First-principles data

Ti2MoNi (Fm-3m, No. 225) | LAK | volume: 15.1 Å³ per atom
NaLi2AgI4 (I-42m), -4.5% uniaxial strain along [110] | MACE-MPA-0 (machine-learned potential) | volume: 36.9 Å³ per atom
PdInAu2Sn2 (R3m) | r²SCAN | volume: 22.5 Å³ per atom
GaSe (C2/m) | r2SCAN+D3(BJ) | volume: 24.7 Å³ per atom [observed: GaSe (P63/mmc): volume 24.13 Å³/atom (diffraction)]
ordered Sn0.5Ge0.5 (P-3m1, No. 164) | r²SCAN | volume: 29.0 Å³ per atom
ordered ZnS0.5Se0.5 (P-4m2, No. 115), at 4.5 GPa | r²SCAN | volume: 20.0 Å³ per atom
ordered Ta0.5Nb0.5Pd5 (C2/m, No. 12) | PET-OMat-S (machine-learned potential) | volume: 15.6 Å³ per atom
ordered Cs0.5K0.5MgSb (P4mm, No. 99) | GGA-PBEsol | volume: 33.8 Å³ per atom
Cu3Au-type Mn3Pt, +1.2% uniaxial strain along [110] | mBEEF | volume: 15.3 Å³ per atom [observed: unstrained Mn3Pt (Pm-3m): volume 14.08 Å³/atom (diffraction)]
CoFeB2 (Amm2, No. 38) | GGA-PBEsol | volume: 7.6 Å³ per atom
ZnY2F8 (C2/m, No. 12) | SevenNet-0 (machine-learned potential) | volume: 13.7 Å³ per atom
CaGaN (P4/nmm) | PET-OMAD-S (machine-learned potential) | volume: 15.5 Å³ per atom [observed: volume 16.05 Å³/atom (diffraction)]
ordered Hf1.5Zr0.5Sn (P-4m2, No. 115) | rev-vdW-DF2 | volume: 22.8 Å³ per atom
Tl2SrPbBr6 (R3) | GGA-PBEsol | volume: 37.5 Å³ per atom
BaMoAsO6 (P312) | vdW-DF2 (remark: doubtful) | volume: 15.8 Å³ per atom
In3AlGa3SbAs6 (Cm, No. 8) | HSE | volume: 26.0 Å³ per atom
Na2OsZnC6N6 (Fm-3m, No. 225) | r²SCAN | volume: 18.6 Å³ per atom
ordered Al1.5In0.5S3 (Cm, No. 8), +1% biaxial strain in the (001) plane | MACE-MPA-0 (machine-learned potential) | volume: 26.6 Å³ per atom
Ti4GeC2Sb (P-6m2, No. 187) | optB88-vdW | volume: 14.3 Å³ per atom
Ti4In2CO (P-3m1, No. 164) | PET-OMat-S (machine-learned potential) | volume: 15.0 Å³ per atom
Nb3Mo4 (R3m) | MACE-MPA-0 (machine-learned potential) | volume: 16.7 Å³ per atom
Pd5Au (P4/mmm, No. 123) | GGA-PBEsol | volume: 15.0 Å³ per atom
ordered Mg0.5Zn0.5O (P-6m2, No. 187) | PET-OMat-S+D3(BJ) (machine-learned potential) | volume: 11.3 Å³ per atom
Ti6O (P-31m, No. 162) | r2SCAN-L | volume: 15.2 Å³ per atom [observed: volume 15.43 Å³/atom (diffraction)]